Formula & Symmetry & Case & experimental value & Method & Remark & Result \\
\hline
CdI2-type platinum(IV) selenide & - & (0001) biaxial strain, ε = +1% & - & PBE+D3(BJ) & - & density of states within about 0.2 eV of the Fermi level 0.245 states/eV per atom; mean Fermi velocity 4.857 10⁵ m/s \\
trigonal Ti$_{2}$VCu$_{3}$ & P3m1, No. 156 & P = 6 GPa & - & WC & - & density of states within about 0.2 eV of the Fermi level 0.826 states/eV per atom \\
AuBNI & P3m1 & - & - & vdW-DF-cx & - & density of states within about 0.2 eV of the Fermi level 0.264 states/eV per atom; mean Fermi velocity 2.352 10⁵ m/s \\
AgCuNiSn & Pmm2 & - & - & PBE & - & density of states within about 0.2 eV of the Fermi level 0.437 states/eV per atom \\
Sn2PbSi & Pmm2 & -1.5% biaxial strain in the (001) plane & - & PBE & doubtful & density of states within about 0.2 eV of the Fermi level 0.139 states/eV per atom \\
tetragonal CuSnO$_{2}$ & P4mm, No. 99 & - & - & r2SCAN & - & density of states within about 0.2 eV of the Fermi level 0.392 states/eV per atom; mean Fermi velocity 3.689 10⁵ m/s \\
cubic KTaS$_{3}$ & Pm$\bar{3}$m, No. 221 & - & - & revTPSS & - & density of states within about 0.2 eV of the Fermi level 0.335 states/eV per atom \\
NiCuAl2 & P4/mmm & +2% biaxial strain in the (001) plane & - & TPSS & - & density of states within about 0.2 eV of the Fermi level 0.259 states/eV per atom \\
rhombohedral FeNi & R$\bar{3}$m, No. 166 & - & FeNi (alloy, Fm-3m): ordered moment = 2.6 μB (for Fe, neutron diffuse scattering) & PBEsol & - & density of states within about 0.2 eV of the Fermi level 0.910 states/eV per atom; mean Fermi velocity 3.485 10⁵ m/s; spin polarisation near the Fermi level -45.76 %; largest spin moment on one atom 2.399 μB \\
trigonal CoCu & P$\bar{3}$m1, No. 164 & - & - & LAK & - & density of states within about 0.2 eV of the Fermi level 0.427 states/eV per atom; mean Fermi velocity 6.265 10⁵ m/s; spin polarisation near the Fermi level -34.49 %; largest spin moment on one atom 1.904 μB \\
orthorhombic MgNiSn$_{2}$H$_{6}$ & Amm2, No. 38 & - & - & rev-vdW-DF2 & - & density of states within about 0.2 eV of the Fermi level 0.107 states/eV per atom \\
Co4HfTiSi4 & Cmmm & - & - & PBE & - & density of states within about 0.2 eV of the Fermi level 0.549 states/eV per atom \\
NiAs-type chromium monoantimonide & P6$_{3}$/mmc, No. 194 & - & ordered moment = 2.7 μB (B8_1 (NiAs type), for Cr, given as 2S, below Neel point, neutron diffraction) & PBE & - & density of states within about 0.2 eV of the Fermi level 0.523 states/eV per atom; spin polarisation near the Fermi level 58.29 %; largest spin moment on one atom 3.467 μB \\
TaNb4CN4 & Amm2 & +2.25% shear strain between [010] and [100] & - & optB88-vdW & - & density of states within about 0.2 eV of the Fermi level 0.326 states/eV per atom \\
WMoN2 & P-6m2 & +2.4% shear strain between [1-100] and [0001] & - & optB88-vdW & - & density of states within about 0.2 eV of the Fermi level 0.436 states/eV per atom \\
orthorhombic ZrTaV$_{2}$Si$_{4}$ & Pmmm, No. 47 & - & - & RPBE & - & density of states within about 0.2 eV of the Fermi level 0.602 states/eV per atom \\
orthorhombic TaVWN$_{3}$ & Amm2, No. 38 & [001] axis strained uniaxially by -2.4% & - & LDA & - & density of states within about 0.2 eV of the Fermi level 0.398 states/eV per atom \\
Fe2PtNi & Pmmm & - & - & r2SCAN & - & density of states within about 0.2 eV of the Fermi level 0.572 states/eV per atom; mean Fermi velocity 4.828 10⁵ m/s; spin polarisation near the Fermi level -50.82 %; largest spin moment on one atom 3.015 μB \\
cubic Ca$_{2}$SbPSe$_{6}$ & Fm$\bar{3}$m, No. 225 & - & - & r2SCAN & - & density of states within about 0.2 eV of the Fermi level 0.622 states/eV per atom \\
monoclinic Ag$_{2}$In & Cm, No. 8 & (001) biaxial strain, ε = +2.4% & - & LDA & - & density of states within about 0.2 eV of the Fermi level 0.254 states/eV per atom \\
monoclinic TiSnTe$_{4}$ & P2/m, No. 10 & +2% strain along [010], no Poisson relaxation & - & LDA (VWN) & - & density of states within about 0.2 eV of the Fermi level 0.584 states/eV per atom \\
tetragonal MgAlCH & P4/mmm, No. 123 & - & - & PBEsol & - & density of states within about 0.2 eV of the Fermi level 0.112 states/eV per atom; shear modulus (Hill average) 82.38 GPa; Young's modulus (Hill average) 202.8 GPa; elastic constant C11 286.4 GPa; elastic constant C12 55.69 GPa; elastic constant C13 43.41 GPa \\
tetragonal TaWC$_{2}$ & P4/mmm, No. 123 & (001) biaxial strain, ε = +1.5% & - & RPBE & - & density of states within about 0.2 eV of the Fermi level 0.407 states/eV per atom; mean Fermi velocity 8.286 10⁵ m/s \\
orthorhombic NiAg$_{2}$Al$_{5}$ & Pmm2, No. 25 & (001) biaxial strain, ε = +1.2% & - & PBE & - & density of states within about 0.2 eV of the Fermi level 0.336 states/eV per atom \\
FeNiO3 & R-3 & - & - & PBE+rVV10L & - & density of states within about 0.2 eV of the Fermi level 0.628 states/eV per atom; largest spin moment on one atom 1.300 μB \\
rock-salt TiC & Fm-3m & - & - & revPBE & - & density of states within about 0.2 eV of the Fermi level 0.148 states/eV per atom \\
cubic Ru$_{2}$FePb & Fm$\bar{3}$m, No. 225 & - & - & r2SCAN & doubtful & density of states within about 0.2 eV of the Fermi level 0.489 states/eV per atom; spin polarisation near the Fermi level -1.51 % \\
trigonal Ta$_{2}$W$_{3}$C$_{2}$N$_{3}$ & P3m1, No. 156 & (0001) biaxial strain, ε = -0.5% & - & PBEsol & - & density of states within about 0.2 eV of the Fermi level 0.181 states/eV per atom; energy relative to the unstrained cell 1.484 meV/atom; mean in-plane stress, positive in tension -4.288 GPa \\
tetragonal PdCoNi$_{6}$ & P4/mmm, No. 123 & - & - & PBE & - & density of states within about 0.2 eV of the Fermi level 1.368 states/eV per atom; spin polarisation near the Fermi level -74.81 %; largest spin moment on one atom 1.775 μB \\
tetragonal EuZn$_{2}$Ge$_{2}$ & P4/nmm, No. 129 & - & - & PBE & doubtful & density of states within about 0.2 eV of the Fermi level 0.481 states/eV per atom; spin polarisation near the Fermi level 53.08 % \\
L12 Fe$_{3}$Ni & - & - & - & PBE & - & density of states within about 0.2 eV of the Fermi level 1.211 states/eV per atom; spin polarisation near the Fermi level -60.10 %; largest spin moment on one atom 2.556 μB \\
cubic palladium monogermanide (PdGe) & F$\bar{4}$3m, No. 216 & - & - & PBE & - & density of states within about 0.2 eV of the Fermi level 0.485 states/eV per atom; mean Fermi velocity 8.837 10⁵ m/s; energy relative to the Pnma structure 441.5 meV/atom \\